First-principles data

Formula	Symmetry	System	observed	Theory	Result
HfGe$_{4}$O$_{10}$	Pnnm, No. 58	-	-	G0W0 with spin-orbit coupling	theoretical band gap 5.55 eV
AsPSe$_{3}$	P2$_{1}$/c, No. 14	-	-	r²SCAN+D4	energy of formation -0.06 eV per atom
Co$_{3}$MnSe$_{2}$S$_{6}$	R$\bar{3}$, No. 148	-	-	DFT-r2SCAN	bulk modulus 97 GPa
Ta3Ru8Al5	I4/mmm	-	-	DFT-r2SCAN	shear modulus 130 GPa; Young's modulus 332 GPa
(011) strontium nickelate surface	Pnma, No. 62	spin-restricted	-	DFT-r2SCAN	ionization potential 4.47 eV
ReAl	P4/nmm, No. 129	-	-	DFT-r2SCAN	energy of formation -0.36 eV per atom
Lu17Ga18HfO53N	P3m1	-	-	DFT-r2SCAN	theoretical band gap 2.43 eV
NiCuP$_{6}$	Pn$\bar{3}$, No. 201	-	-	DFT-r2SCAN	energy of formation -0.17 eV per atom
Ni4GaGe	Pmn21	interstitial C	-	DFT-r2SCAN	binding energy of one added C atom -2.23 eV; volume that one added C atom takes up 9.8 Å³; change of the cell's net moment with one C atom added 0.00 μB
(010) zinc titanium nitride surface	Pna2$_{1}$, No. 33	-	-	DFT-r2SCAN	surface energy 1.79 J/m²
LaNbO4	P21/c	-	LaNbO4 (C2/c): volume = 13.85 Å³/atom (diffraction)	DFT-HSE06	volume 13.7 Å³ per atom
PdPbBi	P213	-	-	DFT-r2SCAN	net moment 0.00 μB per atom